Computed values

Formula & Space group & System & measured & Theory & Result \\
\hline
IrGa$_2$ & Cmcm & - & - & the RPA on formation and cohesion (on r2SCAN's orbitals) & cohesive energy by the RPA 4.73 eV per atom; formation energy by the RPA -0.501 eV per atom \\
AcB$_6$ & Pm-3m & - & - & DFT (r2SCAN) & formation energy -0.6 eV/atom \\
Hf5CuSn3 & P63/mcm & (11-22) surface & - & DFT (r2SCAN) & work function 4.0 eV \\
Tl$_2$Sn$_2$S$_5$ & C2/c & - & volume 25.97 Å³/atom (diffraction) & r2SCAN+rVV10 & volume 26 Å³/atom \\